Formula; Space group; Theory; Result; experimental value
AlNb4Te8 (aluminum niobium telluride); R3m, rhombohedral; r²SCAN+rVV10; "ab-plane hole mass 5.3 m₀; mh* (∥ c) 2.2 m₀"; -
C30H24MnN4O8; P-1, triclinic; r²SCAN+rVV10; "bulk/shear modulus ratio 2.34; longitudinal sound velocity 4.22 km/s; shear sound velocity 2.20 km/s; Debye sound velocity vD 2.46 km/s; Debye temperature 345 K; lower limit of lattice thermal conductivity 1.1 W/(m K)"; -
Cs2AgNbS4 (cesium silver niobium sulfide); Fddd, orthorhombic; r²SCAN+rVV10 shifted to the HSE06 gap; "E_onset (direct absorption, α = 1/μm) 2.97 eV; computed absorption onset energy minus bandgap 0.18 eV; E_onset (direct absorption, α = 10/μm) 3.46 eV; direct absorption coefficient at 589 nm 0.00 per μm; limiting efficiency of a 0.5-micrometre-thick solar cell based on the direct absorption spectrum 4.6 %"; -
Th2TlH4 (thorium thallium hydride); I4/mcm, tetragonal; r2SCAN meta-GGA; D(EF) with spin-orbit interaction 0.19 per eV per atom; -
Ti-Pd-Ag compound Ti2Pd9Ag; P4/mmm, tetragonal; r2SCAN meta-GGA; computed energy band gap 0.0 eV; -
CaO2H2; P21/c, monoclinic; r2SCAN meta-GGA; average volume per atom 9 Å³/atom; CaO2H2 (P-3m1): volume 10.96 Å³/atom (diffraction)
Ba2Pd4AgGe3 (barium palladium silver germanide); P-4m2, tetragonal; r2SCAN meta-GGA; "spectral position of the reflectivity minimum 430 nm; reflectance at the local minimum of the reflection spectrum 35 %"; -
CsAu3Se2 (cesium gold selenide); P-3m1, trigonal; r²SCAN + SOC; "hole-band spin splitting 0.00 meV; valence-band linear Rashba/Dresselhaus spin-splitting coefficient 0.00 eV Å; spin-splitting energy ΔE (CB) 0.00 meV; spin-splitting strength α in the conduction band 0.00 eV Å"; -